First-principles data

DFT-HSE06 predicts that KTaWSi4N8 [Pmc21] has a calculated E_g^dir of 0.92 eV. In the lab, Bi2S3 (Pnma) shows a Young's modulus of 41.5 GPa. r2SCAN+rVV10 gives Bi2S3 [R-3m] a modulus of rigidity of 21 GPa and a Young's modulus E of 53 GPa. DFT-r2SCAN predicts that Ga8Ni9Ca2 [No. 166] has an intrinsic resistivity at 300 K of 17.2 μΩ-cm. r2SCAN+U gives WO2 [No. 225] (temperature: 300) (remark: without scattering by spins) a lattice thermal conductivity along the most conductive direction at 300 K (BTE, r2SCAN+U) of 45.12 W/m·K, an average lattice thermal conductivity of the isotopically pure crystal at 300 K (BTE, r2SCAN+U) of 45.88 W/m·K, a κ_ph,a (300 K, r2SCAN+U BTE) of 45.12 W/m·K, a b-axis κ_L at 300 K from the phonon BTE with r2SCAN+U of 45.12 W/m·K and a phonon thermal conductivity in the c direction at 300 K from the BTE with r2SCAN+U force constants of 45.12 W/m·K.